Computed values

r²SCAN gives Al2Y (Fd-3m, No. 227) an a of 7.849 Å. When it is measured, a = 7.843 Å (Cu2Mg type).
GGA-PBEsol gives a (1 1 0)-oriented surface of MnKCsH6 (F-43m, No. 216) (9.0 Å slab) a max. atomic spin moment ms of 2.996 μ_B.
GGA-PBEsol gives tetragonal MgF2 an a of 4.626 Å, a c of 3.055 Å, a theoretical density of 3.165 g/cm³, an average nearest-neighbour interatomic distance of 1.984 Å and a min. internuclear distance of 1.984 Å. Measurements on it find a = 4.623, c = 3.052 Å (rutile, single crystal, 298 K, single-crystal X-ray diffraction) and a density of 3.13 g/cm³ (293 K).
LDA (VWN) gives an isolated sheet of 1T-PtSe2 (3 monolayers) (remark: doubtful) a density of states N(E) averaged over approximately EF ± 0.2 eV of 0.175 states/eV per atom.
GGA-PBEsol gives VLiCs2S4 (Fddd, No. 70) an a of 5.829 Å, a lattice constant b of 13.64 Å, a c of 24.02 Å, a theoretical density of 3.143 g/cm³, an average nearest-neighbour interatomic distance of 2.522 Å and a min. internuclear distance of 2.148 Å. In the lab, it shows a = 5.832, b = 13.61, c = 24.177 Å (diffraction, on the paper's own axes).
GGA-PBEsol gives InAl5As3P3 (P1, No. 1) a heat of formation of -0.45 eV atom⁻¹.
GGA-PBE predicts that Li3Bi (P63/mmc) (remark: doubtful: it includes the strain energy of another functional's geometry) has a heat of formation of -0.53 eV atom⁻¹. As measured, Li3Bi (Fm-3m) has a formation enthalpy of -55.5 kcal/mol (298 K).
PET-OMat-S+D3(BJ) (machine-learned potential) predicts that P replacing Te (site 1 of 3) in ordered CdSe0.25Te0.75 (P3m1, No. 156) (1/12 substitution) has an energy of substitution of 1.07 eV.